First-principles data

Task: estimate the PBEsol result for PbHf₂ZrO₇ in No. 11.
Answer: volume 14.4 Å³ per atom

Experiment gives UBi (Fm-3m) a volume of 32.22 Å³/atom (diffraction).
Q: What does HISS give for uranium monobismuthide in No. 225?
A: The volume is 35.3 Å³ per atom.

Q: What does HSE06 give for MgZr₃As in No. 221?
A: The volume is 25.1 Å³ per atom.

Task: estimate the BEEF-vdW result for AgAu₃Pb in No. 15 (remark: doubtful: it relaxed to a cell whose proportions differ from the given one's by over 8%).
Answer: volume 21.2 Å³ per atom

Q: What does r²SCAN give for ordered In₀.₈Ga₀.₂N in No. 87 (uniaxially strained by +0.8% along [100])?
A: The volume is 12.1 Å³ per atom.

Task: estimate the PET-OMat-S (machine-learned potential) result for Be4CdSe2Te3 in R3m.
Answer: volume 22.9 Å³ per atom

Q: What does SG4 give for Hf₄N₃ in No. 12 (-2% isotropic strain within the (001) plane)?
A: The volume is 12.6 Å³ per atom.

Task: estimate the MACE-MPA-0 (machine-learned potential) result for Sc2InO in R-3m.
Answer: volume 17.1 Å³ per atom

Task: estimate the r²SCAN+rVV10 result for Ta2Sn3S6Se4 in P3m1.
Answer: volume 22.8 Å³ per atom

Task: estimate the MS2 result for MnPt₆In in No. 123.
Answer: volume 15.1 Å³ per atom

Q: What does revTPSS give for Ni₃Au₂Zn₃ in No. 115 (uniaxially strained by -1.5% along [001])?
A: The volume is 12.8 Å³ per atom.

Q: What does SevenNet-l3i5 (machine-learned potential) give for RuSb₄ in No. 20?
A: The volume is 25.8 Å³ per atom.

Task: estimate the r²SCAN+D3(BJ) result for AlSe2 in P63/mmc.
Answer: volume 21.0 Å³ per atom

In the lab, Fe2O3 (R-3c) shows a volume of 10.06 Å³/atom (diffraction).
Q: What does r²SCAN give for post-perovskite Fe2O3 in Cmcm?
A: The volume is 9.6 Å³ per atom.

Q: What does PBEsol give for Sr₄In₂P in No. 141?
A: The volume is 36.2 Å³ per atom.

Task: estimate the MACE-MPA-0 (machine-learned potential) result for RbInHf2O6 in P4/mmm.
Answer: volume 15.4 Å³ per atom

Q: What does rMS-RPBEl give for TaNbAsO₇F in No. 38?
A: The volume is 11.6 Å³ per atom.

Experimentally, C18H10Br2N2O4 (P21/c) has a volume of 11.87 Å³/atom (293 K, diffraction).
Task: estimate the LDA result for C₁₈H₁₀Br₂N₂O₄ in No. 14.
Answer: volume 10.4 Å³ per atom

Task: estimate the PET-OMat-S (machine-learned potential) result for Ba₂RuNbO₆ in No. 139.
Answer: volume 13.7 Å³ per atom

Q: What does PET-OMAD-S (machine-learned potential) give for Pb₃MgSe₄ in No. 166 (uniaxially strained by -0.75% along [11̄00])?
A: The volume is 26.3 Å³ per atom.

Q: What does PBEsol give for NaDyO₂ in No. 166?
A: The volume is 13.7 Å³ per atom.

Task: estimate the HSE06 result for Zr₂V₄TaMoGe₄ in No. 107.
Answer: volume 15.6 Å³ per atom

Task: estimate the PBEsol result for AuPd₃ in No. 65.
Answer: volume 15.2 Å³ per atom

As measured, C2N2S3 (Pnma) at ambient pressure has a volume of 19.37 Å³/atom (diffraction).
Task: estimate the optPBE-vdW result for C2N2S3 in Pnma (at 2 GPa).
Answer: volume 17.6 Å³ per atom